Simulation summary

AuCuO₂Tl₂ [C2/m] was studied in PBEsol, where its bulk modulus equals 21 GPa.
MgCdHg3Se5 [Imm2] was studied in r²SCAN (remark: without LO-TO splitting), where its highest optical phonon frequency at Γ equals 288 cm-1.
CoGePt₃Si₃ [Pm] was studied in r²SCAN, where its formation energy from the elements equals -0.6 eV atom⁻¹.
A sheet of InSbTe3 (+0.8% biaxial strain in its plane) was studied in PBEsol, where its average nearest-neighbor distance ⟨dNN⟩ equals 2.960 Å, its thickness between the outermost atoms equals 6.997 Å, its minimum first-shell coordination distance d_min of Te equals 2.862 Å and its distance from tellurium to the furthest atom in its first coordination sphere equals 3.128 Å.
Within PBE, Pb₂Pd [I4/mcm] is found to have a DOS near EF (about ±0.2 eV) of 0.490 states/eV per atom.
Within rigid-ion Morse (force field), Mg₅O₇Zn₂ [R3̄m] (uniaxial strain ε = -0.75% along [112̄0]) is found to have a strain energy of 0.446 meV per atom and an applied uniaxial stress (σ > 0 for tension) of -2.049 GPa.
Within PBEsol, Ba3ZrHf2O9 [P-3m1] is found to have a formation energy from the elements of -3.4 eV atom⁻¹.
beta-tin-type InSb [I4̄m2] (+1.6% biaxial strain parallel to (001)) was studied in PBEsol, where its mean atomic volume equals 27 Å^3/atom. Experiment gives unstrained InSb (F-43m) a volume of 33.85 Å³/atom (diffraction).
Co₅Ru [P2/m] (uniaxial strain ε = +1% along [010]) was studied in PBE, where its unit-cell parameter a equals 4.378 Å, its length of lattice vector b equals 2.554 Å, its cell parameter along the c axis equals 6.179 Å, its density ρ equals 9.510 g/cc, its average nearest-neighbor distance ⟨dNN⟩ equals 2.491 Å and its minimum first-shell coordination distance d_min of Co equals 2.465 Å.
Within PBE, Hf₂O₈TiZr [P4̄2m] is found to have a unit-cell parameter a of 5.079 Å, a cell parameter along the c axis of 5.091 Å, a density ρ of 7.891 g/cc and an average nearest-neighbor distance ⟨dNN⟩ of 2.005 Å.
LuO₄Ta [P4̄m2] was studied in PBE (remark: doubtful), where its average electron effective mass equals 0.71 m_0.
Within PBE, cuprite Cu₂O (+1.5% biaxial strain parallel to (001)) (remark: without LO-TO splitting) is found to have a highest optical phonon frequency at Γ of 610 cm-1. Experimentally, unstrained Cu2O (Pn-3m) has a highest zone-centre phonon of 637 cm⁻¹ (Γ4- (Γ15-) mode).
Mg₂N₂Sr [P3̄m1] (-3.6% biaxial strain parallel to (0001), zero out-of-plane strain) was studied in PBE0, where its calculated Eg (direct) equals 3.799 eV.
Within PET-OMAD-S (machine-learned potential), Al₃Ga₃Zr₂ [P4̄m2] is found to have a formation energy from the elements of -0.5 eV atom⁻¹.
Al₂AsP [R3m] (under an applied pressure of 2 GPa) was studied in PBE, where its mean atomic volume equals 22 Å^3/atom.
AgNi₂Sn [Pmm2] was studied in r²SCAN, where its DOS near EF (about ±0.2 eV) equals 0.570 states/eV per atom.
Within LDA, MoSSe [P6̄m2] is found to have a directional harmonic mean hole mass ⟨1/mh*⟩⁻¹ of 0.810 m_0.
Within GLLB-SC, Br₂F₂Sn [Cmmm] (+2.4% biaxial strain parallel to (010), zero out-of-plane strain) is found to have a calculated Eg of 3.2 eV.
Hf₂NiO₅ [Cmcm] was studied in PBE+U, where its net magnetization equals 0.0 Bohr magnetons per atom.
CdO₈W₂Zn [P2] (uniaxial strain ε = +1.6% along [100]) was studied in r²SCAN, where its distance from tungsten to the furthest atom in its first coordination sphere equals 2.103 Å and its mean ε_trans equals -0.527 %.
Al₃C₄HfTa [P6̄m2] was studied in PBEsol, where its density ρ equals 7.973 g/cc, its average nearest-neighbor distance ⟨dNN⟩ equals 2.068 Å, its unit-cell parameter a equals 3.292 Å, its cell parameter along the c axis equals 21.68 Å and its mean distance between the tantalum site and the 6 closest atoms equals 2.314 Å.
In₄NSb₃ [P4̄m2] was studied in PET-MAD-S 1.6 (machine-learned potential), where its mean atomic volume equals 29 Å^3/atom.
C₃Hf₃N₄Nb₄ [Cm] was studied in LDA, where its calculated Eg equals 0.0 eV.
MgCd2GeO4 [P3m1] was studied in LDA, where its DOS near EF (about ±0.2 eV) equals 0.111 states/eV per atom.